* CuPt-ordered InGaP₂: GGA-PBEsol atomic volume 22.7 Å³/atom
* BaSrZr₂O₆ (No. 38): GGA-PBEsol atomic volume 14.4 Å³/atom
* ScAlN₂ (No. 156): GGA-PBE atomic volume 12.6 Å³/atom
* MnFeNiPt₅ (No. 71): PET-OMat-S (machine-learned potential) atomic volume 14.5 Å³/atom
* AlCu (No. 123): EAM (force field) atomic volume 14.4 Å³/atom; vs lab value: AlCu (C2/m): volume 14.03 Å³/atom (diffraction)
* CaBe₂As₂ (No. 164): GGA-PBEsol atomic volume 17.4 Å³/atom
* PbTiBr₆ (No. 146): PBE+D3(BJ) atomic volume 31.7 Å³/atom
* Al₃GaN₄ (No. 6): PET-OMAD-S (machine-learned potential) atomic volume 10.7 Å³/atom
* Ba₂SrZr₃O₉ (No. 164): GGA-PBE atomic volume 15.0 Å³/atom
* TaZrS4 (P2/m): PBE+D3(BJ) atomic volume 19.9 Å³/atom
* PtNiSi (No. 216): GGA-PBEsol atomic volume 13.7 Å³/atom
* ZrSn3O8 (I-42m): MACE-MPA-0+D3(BJ) (machine-learned potential) atomic volume 11.7 Å³/atom